Calculated properties

When Ba₂BiTaO₆ in Pmm2 ((100)-plane biaxial strain: +4.5%) is calculated with vdW-DF2, the energy relative to the unstrained structure is 27.86 meV per atom and the mean in-plane stress (negative in compression) is 4.829 GPa. We ran PBE on Sn₃Ge₃Si₂ in P3m1 (under 6 GPa pressure) and found that its atomic volume is 25 Å³ per atom. When Nb₆AlSb in Pm3̄ (+1.5% strain along [111], no Poisson relaxation) is calculated with PBEsol, the DOS within ~0.2 eV of E_F is 1.338 states/eV per atom, the energy relative to the unstrained structure is 2.819 meV per atom and the stress along the uniaxial loading direction (positive for tension) is 3.249 GPa. We ran PBEsol on Nb5N6 in P63/mcm (remark: doubtful: it includes the strain energy of another functional's geometry) and found that its enthalpy of formation is -1.3 eV atom⁻¹. When WMoSi₄ in Cmmm ((100)-plane biaxial strain: +3%) is calculated with PET-OMAD-S (machine-learned potential), the minimum optical phonon frequency ω_min at the Γ point (imaginary modes negative) is 158.4 cm-1. We ran LDA on Ga₃AlAs₄ in P3m1 (remark: without LO-TO splitting) and found that its maximum zone-center phonon frequency (no LO-TO splitting) is 373 cm-1. When CuTe in P63/mmc is calculated with PBEsol, the density is 6.576 g/cm3, the average nearest-neighbor distance is 2.507 Å, the a-axis length is 4.244 Å, the length of lattice vector c is 18.57 Å and the mean first-shell distance at the Te site is 2.563 Å. Measurements on CuTe (orthorhombic, Pmmn) find a density of 7.09 g/cm³ (298 K). We ran WC on AlGaP₂ in P4/mmm and found that its DOS within ~0.2 eV of E_F is 0.491 states/eV per atom and its Fermi-surface average of v_F is 6.076 10⁵ m/s. When cubic SrTiO₃ (+2% strain along [110], no Poisson relaxation) is calculated with rigid-ion Morse (force field), the energy relative to the unstrained structure is 4.553 meV per atom and the stress along the uniaxial loading direction (positive for tension) is 5.910 GPa. We ran SevenNet-l3i5 (machine-learned potential) on PdCoOS in R3m and found that its minimum optical phonon frequency ω_min at the Γ point (imaginary modes negative) is 69.76 cm-1. We ran rigid-ion Morse (force field) on β-cristobalite SiO2 in I-42d (remark: doubtful) and found that its atomic volume is 17 Å³ per atom. In experiments on SiO2 (P3221), the volume is 12.54 Å³/atom (diffraction). We ran PBE on GaAl2As3 in Imm2 and found that its minimum optical phonon frequency ω_min at the Γ point (imaginary modes negative) is 83.23 cm-1. We ran HSE06 on cubic GeTe and found that its calculated minimum direct energy gap is 0.490 eV. We ran GLLB-SC on GaAl₂PAs₂ in P3m1 (-3.6% biaxial strain parallel to (0001), zero out-of-plane strain) and found that its calculated band gap is 1.8 eV. We ran PBEsol on zinc-blende GaP in F-43m (+1% uniaxial strain along [110]) and found that its minimum optical phonon frequency ω_min at the Γ point (imaginary modes negative) is 352.8 cm-1. We ran PBEsol on MgSnAs₂ in R3m (under uniaxial strain of +3% in the [0001] direction) and found that its calculated band gap is 0.0 eV. When Sb₄S₃Te₃ in Cm is calculated with PBE+D3, the enthalpy of formation is -0.2 eV atom⁻¹. When HgZnTe₂ in R3̄m is calculated with SCAN, the DOS within ~0.2 eV of E_F is 0.585 states/eV per atom and the Fermi-surface average of v_F is 6.472 10⁵ m/s. We ran PBE on Sc2Nb2AuAg in P1 (Cm order) and found that its a-axis length is 3.023 Å, its cell length b is 6.032 Å, its length of lattice vector c is 6.698 Å, its density is 8.327 g/cm3 and its average nearest-neighbor distance is 2.966 Å. When SnGe₃S₄ in Pm (under uniaxial strain of +0.5% in the [100] direction) is calculated with PET-OMAD-S (machine-learned potential), the energy relative to the unstrained structure is 0.055 meV per atom and the stress along the uniaxial loading direction (positive for tension) is 0.174 GPa. When Cd₂SeTe in R3̄m is calculated with BLYP, the atomic volume is 28 Å³ per atom. When Co₆Pd in P3̄m1 is calculated with PET-OMat-S (machine-learned potential), the atomic volume is 12 Å³ per atom. When Sc₂YN₃ in Immm is calculated with MACE-MPA-0 (machine-learned potential), the minimum optical phonon frequency ω_min at the Γ point (imaginary modes negative) is 178.1 cm-1. When InYN₂ in R3m is calculated with PET-MAD-S 1.6+D3(BJ) (machine-learned potential), the enthalpy of formation is -0.9 eV atom⁻¹. We ran PBEsol on Pb2BiTaO6 in P4/mmm and found that its enthalpy of formation is -1.6 eV atom⁻¹. We ran PET-OMat-S (machine-learned potential) on BaSrIn₄Bi₄ in P3̄m1 and found that its stiffness matrix element C44 is 14.25 GPa. We ran r²SCAN on NbSe₂ in I4₁/a and found that its DOS within ~0.4 eV of E_F is 0.363 states/eV per atom. We ran PBEsol on VO₂(B) (under uniaxial strain of -2% in the [100] direction) and found that its DOS within ~0.4 eV of E_F is 0.426 states/eV per atom, its near-E_F spin polarization is 81.61 %, its maximum atom-resolved spin moment is 1.128 μ_B, its energy relative to the unstrained structure is 2.910 meV per atom and its stress along the uniaxial loading direction (positive for tension) is -3.839 GPa. We ran PBE+D3(BJ) on TiSeTe in P3̄m1 ((0001)-plane biaxial strain: +2%) and found that its lattice strain Δd/d_0 of the (0001) planes is -1.861 %. We ran MACE-MPA-0+D3(BJ) (machine-learned potential) on YAlS₃ in R32 and found that its minimum optical phonon frequency ω_min at the Γ point (imaginary modes negative) is 97.57 cm-1. We ran LDA on In₂Cu in Fm3̄m (under uniaxial strain of +1.6% in the [001] direction) and found that its atomic volume is 20 Å³ per atom. We ran rSCAN on 24R-SiC (remark: doubtful: it includes the strain energy of another functional's geometry) and found that its enthalpy of formation is -0.4 eV atom⁻¹. Measurements on SiC (phase not stated) find a formation enthalpy of -65.3 kJ/mol, or -0.338 eV/atom (298 K).